Simulation summary

## ordered CsSnCl1.5Br1.5 (Pmm2), (001) biaxial strain, ε = -2.4%
PBEsol results
volume: 35.0 Å³/atom

## ordered W0.5Mo0.5PBr (P-6m2)
PBE+D3(BJ) results
formation energy: 0.06 eV/atom

## AlFe2BiO6 (R3), (0001) biaxial strain, ε = -1.6%
PBE results
hole mass (harmonic mean over directions): 1.702 m_e
largest spin moment on one atom: 3.496 μB
energy relative to the unstrained cell: 5.803 meV/atom
mean in-plane stress, positive in tension: -4.888 GPa

## AlIn6P7 (R3m)
PET-MAD-S 1.6 (machine-learned potential) results
volume: 24.9 Å³/atom

## GeVCSn (R3m)
r²SCAN+rVV10 results
density of states within about 0.2 eV of the Fermi level: 0.493 states/eV per atom
mean Fermi velocity: 6.001 10⁵ m/s

## AlNb (Cmmm)
WC results
density of states within about 0.2 eV of the Fermi level: 0.454 states/eV per atom
mean Fermi velocity: 5.412 10⁵ m/s

## ZnPbCs2Br6 (Pmm2)
HSE06@PBE results
calculated band gap: 2.43 eV

## rutile (TiO2), uniaxial strain ε = +1.2% along [001]
GFN1-xTB (tight binding) results
volume: 9.3 Å³/atom
experimental value: unstrained TiO2 (P42/mnm): volume 10.41 Å³/atom (diffraction)

## Li2InFeO4 (I-4m2)
SevenNet-0 (machine-learned potential) results
lowest optical phonon at the zone centre (negative if imaginary): 100.4 cm⁻¹

## In2Al2PBi3 (Pmm2)
MACE-MPA-0+D3(BJ) (machine-learned potential) results
lowest optical phonon at the zone centre (negative if imaginary): 32.53 cm⁻¹

## Ge3Ga2Te6 (R3m), +2% biaxial strain in the (0001) plane
rev-vdW-DF2 results
calculated band gap: 0.00 eV

## SbVAs2Cl2 (P3m1), same cell size and shape as SbNbAs2Cl2
PBE+D3(BJ) results
density of states within about 0.2 eV of the Fermi level: 0.578 states/eV per atom
spin polarisation near the Fermi level: 4.69 %
largest spin moment on one atom: 0.598 μB

## Cd3ZnSe2Te2 (P3m1), -4.5% uniaxial strain along [0001], other dimensions held
SevenNet-0 (machine-learned potential) results
lowest optical phonon at the zone centre (negative if imaginary): 20.63 cm⁻¹

## HfTi3O8 (P2/c), P2/c order with 25% unlike pairs
PBEsol results
energy relative to the C222 order: -1.217 meV/atom

## ordered Ge1.5Si1.5N4 (Pm), (100) biaxial strain, ε = +3%
PBE results
lattice constant a: 7.814 Å
lattice constant b: 3.115 Å
lattice constant c: 8.160 Å
density: 4.042 g/cm³
mean distance to the nearest neighbour: 1.795 Å
shortest distance from Ge to its first shell of neighbours: 1.852 Å

## Na4AsBr (I4/mmm), -2% biaxial strain in the (001) plane
PET-OMAD-S (machine-learned potential) results
lowest optical phonon at the zone centre (negative if imaginary): 29.40 cm⁻¹

## B1 ScN, +3.6% biaxial strain parallel to (001), zero out-of-plane strain
r²SCANh results
calculated band gap: 0.96 eV
experimental value: unstrained ScN (Fm-3m): band gap 0.9 eV

## InGa5P6 (Cm), +1.2% shear strain between [100] and [001]
PBE results
energy relative to the unstrained cell: 0.371 meV/atom
shear stress: 0.457 GPa

## PtGe2 (I4/mmm)
r2SCAN results
remark: doubtful: it includes the strain energy of another functional's geometry
formation energy: 0.13 eV/atom

## NbRh3 (Pm-3m)
LDA results
density of states within about 0.2 eV of the Fermi level: 0.553 states/eV per atom
mean Fermi velocity: 5.377 10⁵ m/s

## Cu7Mo6 (R-3m)
PBEsol results
calculated band gap: 0.00 eV

## h-BN, uniaxial strain ε = -0.8% along [11-20]
LDA results
calculated band gap: 3.14 eV
experimental value: unstrained BN (hexagonal, P63/mmc): band gap 6.0 eV

## PbCrNb (P-62m)
PBEsol results
volume: 18.0 Å³/atom

## ordered In0.2Ga0.4Al0.4Sb (Cm), (010) biaxial strain, ε = +1.6%
PBE results
energy relative to the unstrained cell: 4.555 meV/atom
mean in-plane stress, positive in tension: 1.440 GPa